* WReS4, sheet, +0.5% biaxial strain in its plane: LDA density of states within about 0.2 eV of the Fermi level 0.498 states/eV per atom
* MgSiO₃ [No. 12], +2% (001) biaxial strain: PBEsol lattice constant a 10.90 Å, lattice constant b 2.857 Å, lattice constant c 6.251 Å, density 3.555 g/cm³, mean distance to the nearest neighbour 1.779 Å, shortest distance from Si to its first shell of neighbours 1.631 Å [experimental value: unstrained MgSiO3 (phase not stated): density = 3.192 g/cm³ (298 K)]
* Mn₂ZrTiO₆ [No. 146], +1.5% strain along [11̄00], no Poisson relaxation: PBEsol largest spin moment on one atom 3.989 μB, energy relative to the unstrained cell 2.079 meV/atom, uniaxial stress, positive in tension 4.064 GPa
* ZrSSe [No. 156]: optB88-vdW formation energy -1.59 eV/atom
* HfTiC₂ [No. 166]: PBE volume 11.4 Å³/atom
* Pb2ZrTiO6 [I4mm]: PBEsol lowest optical phonon at the zone centre (negative if imaginary) -25.96 cm⁻¹, mean electronic relative permittivity 6.875, long-wavelength refractive index (mean over directions) 2.622, birefringence (extraordinary less ordinary index) -0.061 [experimental value: PbZr0.5Ti0.5O3 (alloy, P4mm): refractive index = 2.54 (film, ellipsometry at 633 nm); PbZr0.5Ti0.5O3 (perovskite, P4mm): electronic permittivity = 5.64 (film, spectroscopic ellipsometry)]
* Ti₃TaCo₈ [No. 160]: PET-OMat-S (machine-learned potential) formation energy -0.29 eV/atom
* MgPbO₂ [No. 129]: HSE06@PBE computed smallest direct gap 2.814 eV
* HfMoSe₂Te₂, freestanding sheet: r2SCAN density of states within about 0.2 eV of the Fermi level 0.541 states/eV per atom
* IrCo₂ [No. 164]: PBEsol (remark: not the ground state) lattice constant a 2.596 Å, lattice constant c 6.134 Å, density 14.39 g/cm³, mean distance to the nearest neighbour 2.474 Å, shortest distance from Ir to its first shell of neighbours 2.596 Å, longest distance from Ir to its first shell of neighbours 2.597 Å
* HfZr [P-6m2]: PBE+SOC computed band gap 0.00 eV
* Ag₅CuIn₂ [No. 6]: PBE+D3(BJ) density of states within about 0.2 eV of the Fermi level 0.318 states/eV per atom
* Mg2Cd2Se3Te [P3m1], +2.4% biaxial strain in the (0001) plane: PBE volume 30.9 Å³/atom
* ZrTaNb4N6 [P3m1]: MACE-MPA-0 (machine-learned potential) volume 11.1 Å³/atom
* Sr₂AsF [No. 123]: LDA lowest optical phonon at the zone centre (negative if imaginary) -26.34 cm⁻¹
* V₆FeNi [No. 200]: PBEsol lattice constant a 4.597 Å, density 7.183 g/cm³, mean distance to the nearest neighbour 2.350 Å
* HfSnO₄ [No. 65]: PBE volume 12.7 Å³/atom
* HfZrTaS6, sheet, +0.75% biaxial strain in its plane: PBEsol work function 5.33 eV
* RbAgO [I4/mmm], started as I-4m2: r2SCAN density 4.748 g/cm³, mean distance to the nearest neighbour 2.310 Å, lattice constant a 10.05 Å, lattice constant c 5.802 Å, shortest distance from Ag to another atom 2.052 Å [experimental value: a = 10.025, c = 5.67 Å (diffraction)]
* Zn2Ga2O5 [P63/mmc]: PBE volume 11.4 Å³/atom
* TiO₂ [No. 227], +2.25% (001) biaxial strain, out-of-plane dimension fixed: LDA (remark: without LO-TO splitting) highest zone-center phonon 945 cm-1 [experimental value: unstrained TiO2 (rutile, P42/mnm): highest zone-centre phonon = 826 cm⁻¹ (single crystal, B2g mode)]
* Sr₃Zr₂NbO₉ [No. 164], ε_[112̄0] = +2.25%, uniaxial: PBE volume 14.2 Å³/atom
* InSbSeTe₂, freestanding sheet: HSEsol (remark: doubtful) electron affinity 4.81 eV
* Cd₅S₂Se₂Te [No. 107]: PET-MAD-S 1.6 (machine-learned potential) formation energy -0.62 eV/atom
* HfGe₃O₈ [No. 12]: MACE-MPA-0 (machine-learned potential) formation energy -2.21 eV/atom
* W₃CrO₁₂ [No. 8], external pressure of 5 GPa: r2SCAN volume 13.3 Å³/atom
* InGaAsSb [No. 25]: PBE lattice constant a 4.378 Å, lattice constant b 4.403 Å, lattice constant c 12.39 Å, density 5.300 g/cm³, mean distance to the nearest neighbour 2.658 Å
* KTlTeCl6 [P42/mmc], at 1.5 GPa: optB88-vdW computed band gap 2.05 eV
* Sr2Br3I [P-6m2], +2.25% biaxial strain in the (10-10) plane: LDA volume 46.4 Å³/atom
* HfZrC2 [R-3m]: PBEsol volume 12.5 Å³/atom
* InWO₃ [No. 221]: PBEsol (remark: without LO-TO splitting) highest zone-center phonon 485 cm-1
* SeBr [Aea2], at 6 GPa: rev-vdW-DF2 lattice constant a 14.32 Å, lattice constant b 5.768 Å, lattice constant c 4.507 Å, density 5.669 g/cm³, mean distance to the nearest neighbour 2.443 Å, shortest distance from Br to its first shell of neighbours 2.499 Å [experimental value: SeBr (Aea2): a = 14.069, b = 6.744, c = 5.309 Å (diffraction, on the paper's own axes)]